Simulation summary

[PBEsol] Sn₉Si₇ (Cmm2, #35), boron incorporated on the silicon sublattice (site 4 of 4), doped with 14.3% boron: length of lattice vector a = 8.344 Å, lattice constant b = 8.287 Å, c = 12.16 Å, average nearest-neighbor distance at the 4-coordinate dopant site = 2.299 Å, volume change per atom = -4.972 %
[PBE] chalcopyrite silver gallium selenide (I4̄2d, #122), lead incorporated on the gallium sublattice, doped with 12.5% lead: length of lattice vector a = 6.068 Å, c = 11.51 Å, average nearest-neighbor distance at the 4-coordinate dopant site = 2.815 Å, volume change per atom = 2.925 %
[PBEsol] hafnium titanate (Pmn2₁, #31): length of lattice vector a = 3.882 Å, lattice constant b = 6.208 Å, c = 9.223 Å, ρ = 4.338 g/cm^3, mean nearest-neighbour distance = 1.883 Å, minimum distance between any two atoms = 1.790 Å; vs lab value: HfTiO4 (Pbcn): density 7.21 g/cm³
[r2SCAN] CoNi₂Si₆ (Immm, #71): length of lattice vector a = 3.768 Å, lattice constant b = 5.345 Å, c = 11.34 Å
[PBEsol] lanthanum nickel borocarbide (I4/mmm, #139): length of lattice vector a = 3.750 Å, c = 9.708 Å; vs lab value: a = 3.801 Å (298 K)
[PBEsol] ZrTiH2 (Pmmm): length of lattice vector a = 3.025 Å, lattice constant b = 3.104 Å, c = 4.771 Å
[PBEsol] β-ruthenium tetraphosphide (P1̄, #2): length of lattice vector a = 4.697 Å, lattice constant b = 7.129 Å, c = 7.507 Å; vs lab value: a = 4.713 Å (diffraction, on the paper's own axes)
[r2SCAN] YScTa2O8 (P2), Hf substituting for Sc, 1 in 4: length of lattice vector a = 4.979 Å, lattice constant b = 5.656 Å, c = 5.191 Å, average nearest-neighbor distance at the 6-coordinate dopant site = 2.117 Å, volume change per atom = -0.159 %
[PBE] CuAu-ordered InGaSb2 (P-4m2), Cd substituting for Ga, 12.5% Cd: length of lattice vector a = 4.560 Å, c = 6.448 Å, average nearest-neighbor distance at the 4-coordinate dopant site = 2.833 Å, volume change per atom = 0.908 %
[PBEsol] NbWMo (Fmm2, #42): length of lattice vector a = 3.175 Å, lattice constant b = 4.509 Å, c = 13.47 Å, ρ = 12.83 g/cm^3, mean nearest-neighbour distance = 2.714 Å, minimum distance between any two atoms = 2.692 Å
[PBEsol] SnGe2S3 (P3m1): length of lattice vector a = 3.845 Å, c = 9.652 Å, ρ = 4.839 g/cm^3, mean nearest-neighbour distance = 2.647 Å, minimum distance between any two atoms = 2.598 Å
[rVV10] boron nitride (P6̄m2, #187): length of lattice vector a = 2.520 Å, c = 6.597 Å, ρ = 2.272 g/cm^3, mean nearest-neighbour distance = 1.455 Å, mean interlayer distance = 3.299 Å; vs lab value: a = 2.504, c = 6.674 Å (α-BN, graphite type); BN (zincblende, F-43m): density 3.489 g/cm³ (theoretical density from lattice)
[PBE] dysprosium dialuminide (Fd3̄m, #227): length of lattice vector a = 7.851 Å; vs lab value: a = 7.835 Å (MgCu2 type, X-ray diffraction)
[PBE] Cs₂AgCuO₂ (C2/m, #12): length of lattice vector a = 11.08 Å, lattice constant b = 5.891 Å, c = 5.401 Å, ρ = 4.420 g/cm^3, mean nearest-neighbour distance = 2.274 Å, angle between the a and c axes of the conventional cell = 90.17 deg
[PBEsol] GeSi₅N₈ (Pm, #6), sulfur incorporated on the nitrogen sublattice (site 5 of 8), 1/16 substitution: length of lattice vector a = 7.868 Å, lattice constant b = 3.002 Å, c = 7.732 Å, average nearest-neighbor distance at the 3-coordinate dopant site = 2.176 Å, volume change per atom = 4.201 %
[r2SCAN] t-hafnium oxide: length of lattice vector a = 3.577 Å, c = 5.202 Å, ρ = 10.50 g/cm^3, mean nearest-neighbour distance = 2.059 Å, minimum distance between any two atoms = 2.059 Å; vs lab value: HfO2 (tetragonal, P42/nmc): density 10.1 g/cm³
[PBE] TiB (Pnma): length of lattice vector a = 6.112 Å, lattice constant b = 3.053 Å, c = 4.568 Å; vs lab value: a = 6.14, c = 4.57 Å (polycrystal, Debye-Scherrer X-ray powder diffraction, on the paper's own axes)
[PBEsol] Pt (Fm-3m): length of lattice vector a = 3.916 Å, ρ = 21.58 g/cm^3, mean nearest-neighbour distance = 2.769 Å, average distance from Pt to its 12 nearest neighbors = 2.769 Å; vs lab value: a = 3.916 Å (fcc), density 21.5 g/cm³ (fc cubic, 293 K)
[PBE] Mn₂GaSi (Pmn2₁, #31): length of lattice vector a = 3.854 Å, lattice constant b = 5.674 Å, c = 4.810 Å, ρ = 6.558 g/cm^3, mean nearest-neighbour distance = 2.422 Å, minimum distance between any two atoms = 2.403 Å
[PBE] IrNiGe₂ (Pmn2₁, #31): length of lattice vector a = 3.626 Å, lattice constant b = 5.387 Å, c = 6.132 Å, ρ = 10.98 g/cm^3, mean nearest-neighbour distance = 2.428 Å, minimum distance between any two atoms = 2.427 Å
[PBE] thortveitite-type yttrium disilicate: length of lattice vector a = 6.917 Å, lattice constant b = 9.065 Å, c = 4.780 Å, ρ = 3.919 g/cm^3, mean nearest-neighbour distance = 1.755 Å, angle between the a and c axes of the conventional cell = 102.0 deg; vs lab value: a = 6.9, b = 8.98, c = 4.72 Å (on the paper's own axes), density 4.02 g/cm³ (β, theoretical (X-ray) density)
[PBEsol] hexagonal sodium bismuthide (P6₃/mmc, #194): length of lattice vector a = 5.410 Å, c = 9.628 Å, ρ = 3.782 g/cm^3, mean nearest-neighbour distance = 3.163 Å, minimum distance between any two atoms = 3.124 Å; vs lab value: a = 5.448 Å (X-ray diffraction), density 3.7 g/cm³ (X-ray density)
[PBE] WMoGe₂Si₂ (Cmmm, #65): length of lattice vector a = 4.649 Å, lattice constant b = 8.078 Å, c = 4.640 Å, ρ = 9.171 g/cm^3, mean nearest-neighbour distance = 2.644 Å, minimum distance between any two atoms = 2.598 Å
[PBE+D3(BJ)] NbS₂Cl₂ (C2/m, #12): length of lattice vector a = 6.198 Å, lattice constant b = 11.07 Å, c = 6.566 Å; vs lab value: a = 6.278, b = 11.091, c = 6.693 Å (crystal structure determination, on the paper's own axes)